Computed values

According to r2SCAN+U, PbVO(P₂O₇) [No. 19] has a modulus of rigidity of 46 GPa and a Young's modulus of 115 GPa. At the r2SCAN meta-GGA level, Ca7CuNb8F48 [P-1] shows an incompressibility of 4 GPa. According to HSEsol, InAlN₂ [No. 33] has a magnetic moment of 0.00 μB per atom. At the r2SCAN meta-GGA level, alpha-Ba₂ZrF₈ shows a magnetic moment of 0.00 μB per atom. At the r2SCAN+rVV10 level, γ-In2Se3 [P61] shows a formation energy of -0.67 eV atom⁻¹. Experiment gives In2Se3 (phase not stated) a formation enthalpy of -82 kcal/mol (298 K). At the r2SCAN meta-GGA level, the (111) surface of Y2AgTl [Fm-3m] shows a work function of 3.14 eV. According to r2SCAN meta-GGA, interstitial H in ScCu4In [F-43m] has a binding energy (BE) of one additional H atom of -0.74 eV, an excess volume of the cell with one added H atom over the pristine cell of 4.6 Å³ and a change in total magnetic moment of the cell on adding one H atom of 0.00 Bohr magnetons. At the HSE06+D3 level, ReTe2 [P-1] shows a computed direct gap E_g^dir of 0.91 eV, a computed SOC-corrected band gap of 0.38 eV, a ρ_calc of 10.37 g/cc and a ΔE vs. competing phases of 7 meV atom⁻¹. When ReTe2 (orthorhombic, Pbca) is measured, the density is 9.712 g/cm³ (X-ray density). At the r2SCAN+rVV10 level, AuGa15Bi8P8 [C2] shows a modulus of rigidity of 30 GPa and a Young's modulus of 78 GPa. According to GGA-PBEsol, Pd₃Pb [No. 221] has a formation energy of -0.30 eV atom⁻¹. As measured, it has a formation enthalpy of -118.4 kJ/mol (high-temperature direct synthesis calorimetry). According to r2SCAN+rVV10, t-zirconium dioxide has a formation energy of -3.78 eV atom⁻¹. As measured, ZrO2 (P21/c) has a formation enthalpy of -1097 kJ/mol (298 K, NIST-JANAF thermochemical tables). According to r2SCAN meta-GGA, the (001) surface of LaSb3S6 [P21/m] has a surface energy γ of 0.13 J/m2.